Computed values

Formula & Symmetry & Case & experiment & Functional & Cell volume per atom [Å3/atom] \\
\hline
ZrMoO$_{5}$ & Pm & - & - & PBEsol & 13.5 \\
Ga$_{2}$NP & P3m1 & biaxial ε$_{∥}$ = -3.6%, (0001) plane & - & PET-OMAD-S (machine-learned potential) & 14.7 \\
TiSiC$_{2}$ & P3m1 & biaxial ε$_{∥}$ = +3%, (0001) plane & - & PBEsol & 12.0 \\
Co$_{3}$Fe & Pm$\bar{3}$m & - & - & SevenNet-0 (machine-learned potential) & 11.2 \\
cubic perovskite caesium cadmium fluoride & - & - & - & LDA & 17.0 \\
Ba$_{2}$HfZrO$_{6}$ & Fm$\bar{3}$m & biaxial ε$_{∥}$ = -0.5%, (001) plane & - & PET-OMat-S (machine-learned potential) & 14.9 \\
vacancy-ordered double perovskite cesium hexaiodoplatinate(IV) & - & biaxial ε$_{∥}$ = +2.4%, (111) plane & unstrained Cs2PtI6 (Fm-3m): volume 38.59 Å³/atom (diffraction) & r²SCAN+rVV10 & 42.1 \\
Li$_{3}$V$_{8}$ZnO$_{16}$ & P$\bar{4}$m2 & - & - & PBE+U & 10.8 \\
MnFePt$_{2}$ & Pmmm & +0.8% uniaxial deformation along [010] & - & MACE-MPA-0 (machine-learned potential) & 14.5 \\
NiAgIn & P63/mmc & - & - & PBE & 17.0 \\
Pb2TiNbO6 & Pmm2 & - & - & rev-vdW-DF2 & 12.9 \\
K3ClI2 & P-3m1 & -2.4% biaxial strain in the (11-20) plane & - & MACE-MPA-0 (machine-learned potential) & 40.0 \\
K2NaYF6 & Fm-3m & - & - & PET-MAD-S 1.6+D3(BJ) (machine-learned potential) & 16.3 \\
ThIr2Si2 & P4/nmm & - & - & SevenNet-0 (machine-learned potential) & 17.6 \\
Hf3N4 & I-43d & - & - & PBEsol & 15.1 \\
FePtNi2 & Pmma & - & - & PBEsol & 12.0 \\
NbBi & I41md & -1.6% biaxial strain in the (001) plane & - & PBE & 23.1 \\
Cu$_2$S$_4$TiZn & I$\bar{4}$2m, tetragonal & - & - & r2SCAN & 18.8 \\
Cs$_{5}$Sr$_{2}$As$_{3}$ & I4/mmm & biaxial ε$_{∥}$ = +0.75%, (100) plane & - & PET-MAD-S 1.6 (machine-learned potential) & 42.5 \\
Hf$_{2}$RuNi & P4/mmm & biaxial ε$_{∥}$ = +1%, (001) plane & - & PBEsol & 16.2 \\
CoNi$_{2}$WO$_{6}$ & R3 & - & - & PBE & 10.5 \\
NbAl$_{5}$ & P6$_{3}$22 & +0.8% uniaxial deformation along [0001] & - & AM05 & 16.0 \\
NiAs-type nickel monoselenide & - & biaxial ε$_{∥}$ = +2%, (11$\bar{2}$0) plane & unstrained NiSe (P63/mmc): volume 15.55 Å³/atom (diffraction) & PET-MAD-S 1.6 (machine-learned potential) & 15.3 \\
LaMnZn$_{2}$ & P4/mmm & ferromagnetic & - & PBE & 19.6 \\